Calculated properties

## α-zinc phosphide, (001)-plane biaxial strain: +0.8%
DFT (PBE) results
remark: doubtful: the gap is so narrow that the bands may be inverted
directional harmonic mean hole mass ⟨1/m$_{h}$*⟩⁻¹: 0.189 m_e

## tetragonal Bi1 Li1 O6 Pb2 [P4/mmm], in the LiBiHf$_{2}$O$_{6}$ lattice
DFT (PBE) results
mean distance to the closest neighbouring atom: 2.211 angstrom
average nearest-neighbor distance at the 6-coordinate Pb site: 2.080 angstrom

## monoclinic Ge1 O16 Si6 Sn1 [C2], +2% biaxial (010) strain at constant perpendicular cell length
PBE+D3(BJ) results
directional harmonic mean hole mass ⟨1/m$_{h}$*⟩⁻¹: 2.871 m_e

## chalcopyrite zinc silicon phosphide [I-42d]
PBEsol+D3(BJ) results
calculated E$_{g}$: 1.16 eV
lab value: band gap 2.1 eV (chalcopyrite)

## rock-salt LiCl [Fm-3m]
BLYP results
remark: without LO-TO splitting
highest Γ-point phonon frequency: 118 cm-1
lab value: LiCl (Fm-3m): highest zone-centre phonon 201 cm⁻¹ (film, far-infrared transmission)

## tetragonal Cu1 Si4 Ti2 Zn1 [P-4m2]
DFT (PBEsol) results
near-Fermi-level density of states (DOS, window half-width ≈ 0.2 eV): 0.202 states/eV per atom

## orthorhombic Mo1 W1 [Cmmm], -3% biaxial (100) strain at constant perpendicular cell length
RPBE results
near-Fermi-level density of states (DOS, window half-width ≈ 0.2 eV): 0.522 states/eV per atom

## Heusler Cu$_{2}$NiSn
DFT-LDA results
atomic volume: 12.9 Å³ per atom
lab value: volume 13.26 Å³/atom (diffraction)

## orthorhombic Nb2 O6 Sr1 Ta1 [Amm2]
MACE-MPA-0 (machine-learned potential) results
compression modulus: 139 GPa

## tetragonal C2 Hf1 O8 Ti1 [I-4m2], 1.5 GPa
revPBE results
calculated E$_{g}$: 2.25 eV

## rhombohedral scandium oxide [R3m], +1.2% [11-20] uniaxial strain
WC results
calculated minimum vertical band gap: 3.538 eV
lab value: unstrained Sc2O3 (bixbyite, Ia-3): band gap 6.3 eV

## InGaAs2 [Cm], -2% biaxial strain in the (001) plane
DFT (PBEsol) results
lattice parameter along the a axis: 17.70 angstrom
lattice parameter b: 4.069 angstrom
lattice constant c: 8.441 angstrom
crystal density: 5.626 g/cm^3
mean distance to the closest neighbouring atom: 2.477 angstrom
minimum first-shell distance around In: 2.572 angstrom

## tetragonal Bi2 O1 Si2 [I4/mmm], 1 GPa
PBE+D3(BJ) results
atomic volume: 29.0 Å³ per atom

## tetragonal O6 Sr2 Ti1 Zr1 [P4/mmm]
DFT (PBEsol) results
calculated E$_{g}$: 2.34 eV

## monoclinic Ge3 Se4 Sn1 [Pm]
SevenNet-l3i5 (machine-learned potential) results
modulus of rigidity (Hill average): 13.50 GPa
E$_{Hill}$: 35.51 GPa
Poisson's ratio (Hill): 0.315
polycrystalline longitudinal elastic wave velocity v$_{l}$: 3.064 km/s
transverse wave speed c$_{T}$ in a polycrystalline solid: 1.592 km/s
Debye characteristic temperature from elastic data: 180.4 K

## monoclinic Pd1 S2 Se2 W1 [Cm]
rVV10 results
near-Fermi-level density of states (DOS, window half-width ≈ 0.2 eV): 0.533 states/eV per atom

## corundum-type Mg$_{4}$Ta$_{2}$O$_{9}$, (11-20)-plane biaxial strain: -2.4%
DFT (PBEsol) results
remark: doubtful
directional harmonic mean hole mass ⟨1/m$_{h}$*⟩⁻¹: 1.214 m_e

## cubic I1 Na1 Pb2 S6 [Fm-3m]
DFT (PBE) results
crystal density: 4.956 g/cm^3
mean distance to the closest neighbouring atom: 2.690 angstrom
lattice parameter along the a axis: 10.05 angstrom
mean radius of the first coordination shell around the sulfur site: 2.462 angstrom

## orthorhombic Ge2 W1 Zr1 [Pmmn], in the ZrTiGe$_{2}$ lattice
DFT (PBEsol) results
mean distance to the closest neighbouring atom: 2.652 angstrom
average nearest-neighbor distance at the 10-coordinate W site: 2.845 angstrom

## Sc2ZnPb [P4/mmm], +1.5% uniaxial strain along [100]
DFT (PBEsol) results
lowest zone-center optical phonon frequency (negative if imaginary): 86.23 cm-1

## hexagonal Ba1 S6 Sr1 Zr2 [P-6m2]
MACE-MPA-0 (machine-learned potential) results
remark: without LO-TO splitting
highest Γ-point phonon frequency: 357 cm-1

## tetragonal As2 N2 Zn4 Zr1 [P4/mmm]
MACE-MPA-0 (machine-learned potential) results
lowest zone-center optical phonon frequency (negative if imaginary): 31.11 cm-1

## ZnGeN2 [P21/c], +1% uniaxial strain along [100]
DFT-LDA results
strain-induced change in total energy: 0.733 meV/atom
applied uniaxial stress (σ > 0 for tension): 2.036 GPa

## monoclinic zirconium titanate [Pc]
DFT (PBE) results
average nearest-neighbor distance at the 7-coordinate Ti site: 2.151 angstrom